| Compound | Symmetry | Case | Method | Remark | Result | observed |
|---|---|---|---|---|---|---|
| yttrium scandium indium nitride YScIn2N4 | Cm | under +4.5% shear between [001] and [010] | optB88-vdW | - | mean electron mass 0.13 electron masses | - |
| GeHfO8Zr2 | Pmm2 | - | SevenNet-0 (machine-learned potential) | - | volume 11 Å³ per atom | - |
| rock-salt CsI | - | (001)-plane biaxial strain: +3% | GW (G₀W₀@PBE) | - | theoretical smallest direct gap 5.868 eV | unstrained CsI (Pm-3m): band gap 6.14 eV (9 K, three-photon spectroscopy) |
| bismuth indium tantalum selenide BiInTa2Se8 | P2 | pressure: 2 GPa | PBE+D3(BJ) | - | lattice constant a 5.698 Å; lattice constant b 7.781 Å; lattice constant c 6.383 Å; density 7.732 g/cm³; mean distance to the nearest neighbour 2.609 Å; shortest distance from Bi to its first shell of neighbours 2.823 Å | - |
| SrRuO3 | I4/mcm | - | HSE06+D3(BJ)-ATM | - | theoretical band gap 0.0 eV | SrRuO3 (Pnma): band gap 0 eV (a metal, no gap) |
| Cd3Zn3Se2Te4 | P3m1 | - | GGA-PBE | - | energy of formation -0.5 eV per atom | - |
| iron nickel telluride FeNiTe2 | P-3m1 | (10-10)-plane biaxial strain: -1.5% | GGA-PBEsol | - | lattice constant c 5.135 Å; density 9.134 g/cm³; mean distance to the nearest neighbour 2.554 Å; shortest distance from Ni to its first shell of neighbours 2.567 Å; longest distance from Ni to its first shell of neighbours 2.636 Å; strain normal to the (10-10) plane 1.356 % | - |
| lanthanum scandium tantalum oxide LaScTa2O8 | Cm | - | MACE-MPA-0 (machine-learned potential) | without LO-TO splitting | top optical phonon 876 cm⁻¹ | - |
| hafnium titanium niobium nitride Hf2TiNb4N7 | Imm2 | - | MS2 | - | density of states within about 0.4 eV of the Fermi level 0.406 states/eV per atom | - |
| ordered Mg0.5Cd0.5Se | P3m1 | - | r²SCAN | - | volume 28 Å³ per atom | - |
| δ-MoN | P63mc | (0001)-plane biaxial strain: +1.6% | r²SCAN | - | density of states within about 0.4 eV of the Fermi level 0.355 states/eV per atom; energy relative to the unstrained cell 9.263 meV/atom; mean in-plane stress, positive in tension 8.994 GPa | - |
| GeN2Zn | R3m | - | GGA-PBEsol | without LO-TO splitting | top optical phonon 767 cm⁻¹ | GeN2Zn (Pna21): highest zone-centre phonon 785.9 cm⁻¹ (single crystal, polarized micro-Raman) |